Simulation summary

| Compound | Symmetry | System | experimental value | Method | Volume [Å³/atom] |
|---|---|---|---|---|---|
| Al4TiO8 | C2/m | - | - | r2SCAN+rVV10 | 10.1 |
| ordered Cs0.5Na0.5MgAs | P4mm | - | - | DFT (LDA) | 27.2 |
| vanadium diphosphide | C2/m | uniaxial [001] strain of -0.8% | - | r2SCAN+D3(BJ) | 13.3 |
| Mg-Sn compound Mg2Sn3 | R-3m | - | - | DFT-HSE06 | 24.6 |
| LaCu2Al3 | P6/mmm | - | - | HISS | 17.7 |
| NaInRuH6 | P312 | - | - | DFT-r2SCAN | 11.2 |
| ordered Ag2HgSiTe2.5Se1.5 | P1 | - | - | MACE-MPA-0 (machine-learned potential) | 30.5 |
| Sc-Pd-Au-Zn compound ScPdAuZn | F-43m | - | - | LAK | 17.5 |
| Hf5ZrO6 (hafnium zirconium oxide) | P-6 | - | - | DFT-HSE06 | 12.5 |
| Cd-Ag-Cu compound CdAgCu | I4mm | - | - | SOGGA11 | 17.6 |
| Li-Y-Pt-Sn compound LiYPtSn | F-43m | - | - | AM05 | 18.3 |
| Ba-Cd-In compound BaCdIn3 | I-4m2 | - | - | DFT-HSE06 | 29.6 |
| Sr-Cu-Sn compound SrCuSn | P4/nmm | - | - | DFT (LDA) | 24.0 |
| TaRu | P4/nmm | - | TaRu (P4/mmm): volume 15.37 Å³/atom (diffraction) | AM05 | 15.6 |
| MgHg2Te3 (magnesium mercury telluride) | Imm2 | - | - | DFT-HSE06 | 34.8 |
| rubidium tellurate | I-42m | - | - | DFT-PBEsol | 29.3 |
| CaTaVO6 | Cm | - | - | vdW-DF2 | 13.9 |
| Cs-Ag compound CsAg | Pm-3m | - | - | DFT-r2SCAN | 43.7 |
| ordered MgSe0.2Te0.8 | I-4m2 | biaxially strained by -1% in the (001) plane | - | SCAN | 31.7 |
| YCuC2 (yttrium copper carbide) | Amm2 | - | - | DFT (LDA) | 11.8 |
| Ta-W compound TaW5 | P-3m1 | - | - | SevenNet-l3i5 (machine-learned potential) | 16.4 |
| BaAu3Si (barium gold silicide) | R3m | - | - | OFR2 | 22.8 |
| Zr-Cu-Sn compound Zr6CuSn | Pm-3 | - | - | r2SCAN+D3(BJ)+SOC | 20.8 |
| tetragonal lanthanum vanadate | - | uniaxial [001] strain of +3% | unstrained LaVO4 (P21/c): volume 13.91 Å³/atom (diffraction) | DFT-PBEsol | 15.1 |
| Ta3MoAs4 (tantalum molybdenum arsenide) | C2 | - | - | PET-OMAD-S (machine-learned potential) | 16.8 |
| PbSn3Se2S2 | Cmmm | - | - | HISS+SOC | 26.2 |
| KClF | I4/mmm | - | - | DFT-PBEsol | 21.4 |
| HfRu2B2 (hafnium ruthenium boride) | I4/mmm | pressure: 4 GPa | - | PET-MAD-S 1.6 (machine-learned potential) | 12.0 |
| Ir-Zn-Al compound Ir2ZnAl | P4/mmm | - | - | BLYP | 14.5 |
| Y-Au-Ag compound Y2AuAg3 | P4mm | - | - | DFT-r2SCAN | 21.1 |
| Cu2HgSiSe4 | I-42m | - | - | PBEsol+D3(BJ) | 21.5 |
| Zr-Ag-Al compound ZrAgAl | I4mm | - | - | MACE-MPA-0 (machine-learned potential) | 18.3 |